Computed values

α-quartz germania [P3_121, #152]
functional: PET-OMATPES (a learned potential that was trained on r2SCAN), at its own relaxed structure and not DFT's
E_f: -1.73 eV/atom
observed: formation enthalpy -550 kJ/mol (298 K, thermochemical tables)

Ni2B [I4/mcm]
functional: MS2
E_f: -0.19 eV/atom
observed: formation enthalpy -63.8 kJ/mol (tetragonal, 298 K)

KVO3 [Pbcm]
functional: r2SCAN+D3
E_f: -2.55 eV/atom
observed: formation enthalpy -1170 kJ/mol, or -2.425 eV/atom (orthorhombic)

cerium tritelluride (CeTe3) [Cmcm, #63]
functional: PBEsol
E_f: -0.96 eV/atom

KCN [Pmmn]
functional: r2SCAN+D3
E_f: -0.39 eV/atom
observed: KCN (Fm-3m): formation enthalpy -113 kJ/mol (298 K)

antifluorite magnesium plumbide
functional: r2SCAN+D4
E_f: -0.19 eV/atom
observed: formation enthalpy -52.72 kJ/mol (antifluorite, 300 K)

rhombohedral indium monoselenide
functional: r2SCAN+rVV10
E_f: -0.65 eV/atom
observed: formation enthalpy -118 kJ/mol, or -0.6115 eV/atom (rhombohedral, 298 K)

D024 HfPd3 [P63/mmc]
functional: r2SCAN
E_f: -0.89 eV/atom
observed: formation enthalpy -354 kJ/mol (powder, direct synthesis calorimetry)

CsH2PO4 [P21/m]
functional: r2SCAN0
E_f: -2.00 eV/atom
observed: formation enthalpy -374 kcal/mol, or -2.027 eV/atom (298 K)

inverse spinel CuFe2O4 [Imma]
functional: r2SCAN0
E_f: -1.73 eV/atom
observed: CuFe2O4 (phase not stated): formation enthalpy -230.69 kcal/mol (single crystal, 298 K)

DyVO4 [I41/amd]
functional: LAK
E_f: -3.33 eV/atom

Bi2Ge3O9 [P63/m]
functional: r2SCAN+D3
E_f: -1.68 eV/atom

α-V2O5 [Pmmn]
functional: PBE+U
E_f: -2.34 eV/atom
observed: formation enthalpy -1552 kJ/mol (298 K)

rock-salt magnesium sulfide
functional: r2SCAN
E_f: -1.68 eV/atom
observed: formation enthalpy -346 kJ/mol, or -1.793 eV/atom (298.15 K)

UN [Fm-3m]
functional: BEEF-vdW, with its ensemble's spread
E_f: -1.30 eV/atom
observed: formation enthalpy -294.6 kJ/mol (298 K)

γ-Ni31Si12
functional: PBE+D3
E_f: -0.56 eV/atom
observed: formation enthalpy -1850 kJ/mol